Simulation summary

- triclinic P15S2 in P-1: HSE06 calculated E_gap 0.88 eV
- Hf4TaC4N in I4/m: r2SCAN calculated E_gap 0.00 eV
- SrPoO3 in R-3: HSE06 calculated E_gap 4.04 eV
- triclinic TlAl7W12O48 in P1: HSE06 calculated E_gap 4.84 eV
- orthorhombic LiMgVO4 in Cmcm: HSE06 calculated E_gap 5.04 eV; vs measured: band gap 3.43 eV (powder, UV-Vis diffuse reflectance)
- triclinic Nd8PoO3(AsO4)7F in P1: r2SCAN (remark: 4f levels left out) calculated E_gap 4.57 eV
- orthorhombic KCuZrS3 in Cmcm: HSE06 calculated E_gap 1.47 eV; vs measured: band gap 1.4 eV (powder, diffuse reflectance)
- double perovskite Ca2MgIrO6: HSE06 calculated E_gap 1.64 eV
- monoclinic Zn2InGaAl2Sn2N8 in Pc: DD-RSH-CAM with spin-orbit coupling calculated E_gap 2.50 eV
- hexagonal CaMg2Te3 in P63/mmc: r²SCAN+rVV10 calculated E_gap 1.90 eV
- tetragonal vanadium monosulfide (VS) in P42/mcm: HSE06 calculated E_gap 1.76 eV
- Ca4Ga6O12(O2) in Fmm2: HSE06 calculated E_gap 4.24 eV
- BeCO3 in R-3c: HSE06 calculated E_gap 6.58 eV
- CsBa6Zr7O21 in P63/mmc: r2SCAN calculated E_gap 0.00 eV
- orthorhombic Y3O3(BO3) in Cmc21: r2SCAN calculated E_gap 3.15 eV
- monoclinic sodium zinc orthosilicate (Na2ZnSiO4) in Pc: HSE06 calculated E_gap 5.16 eV
- spinel nickel cobalt sulfide: HSE06 calculated E_gap 0.00 eV; vs measured: band gap 0 eV (spinel, metallic, no gap)
- La4O5Te in I-4: HSE06 calculated E_gap 2.81 eV
- trigonal Cd5Se4S in P3m1: HSE06+D3 calculated E_gap 1.63 eV
- tetragonal TaO(AsO4) in P4/n: HSE06 calculated E_gap 5.66 eV
- NiPtP6 in C2/m: r2SCAN calculated E_gap 0.00 eV
- monoclinic KNaIn2F6 in Pc: HSE06 calculated E_gap 4.58 eV
- tetragonal Tl4Sr8AuNb11O40 in P4/m: r2SCAN calculated E_gap 0.97 eV
- cubic AsS3 in I213: r²SCAN+rVV10 calculated E_gap 1.93 eV
- La4YAu2Bi in I4/mcm: r²SCAN+rVV10 calculated E_gap 0.00 eV
- monoclinic Na2Ba2(O2)3 in P21/c: HSE06 calculated E_gap 4.82 eV
- Zn3WN4 in Pmn21: an optimally tuned hybrid with spin-orbit coupling calculated E_gap 3.91 eV; vs measured: band gap 4.0 eV (powder, diffuse reflectance)
- monoclinic LaC9 in C2/m: r²SCAN+rVV10 calculated E_gap 0.00 eV
- orthorhombic BaYCuSe3 in Cmcm: HSE06 calculated E_gap 1.81 eV
- triclinic MgInO(PO4) in P-1: HSE06 calculated E_gap 5.18 eV
- orthorhombic CuHgBe2GaTe5 in C2221: HSE06 calculated E_gap 1.63 eV
- orthorhombic PO2 in Pnma: HSE06+D3 calculated E_gap 6.77 eV